Calculated properties

Ge3 N8 Si2 Zr1 [Pm, #6] was studied in PET-MAD-S 1.6 (machine-learned potential) (remark: without LO-TO splitting), where its highest optical phonon frequency at Γ equals 1011 cm^-1.
Bi2 Br1 Nd1 O4 [P4/mmm, #123] was studied in DFT (PBE), where its atomic volume equals 18.5 Å^3/atom. In the lab, Bi2 Br1 Nd1 O4 (P4/mmm) shows a volume of 17.78 Å³/atom (diffraction).
Ni2 Re1 Si1 [Fm-3m, #225] (in the unit cell of MnNi2Si) was studied in rSCAN (remark: doubtful), where its net spin moment equals 0.26 Bohr magnetons per atom.
A 2D slab of Ga2 Se1 Te1 (uniaxially strained by +1% along a shortest lattice vector) was studied in HSE06@PBE (remark: doubtful), where its E_vac − E_CBM equals 4.18 eV.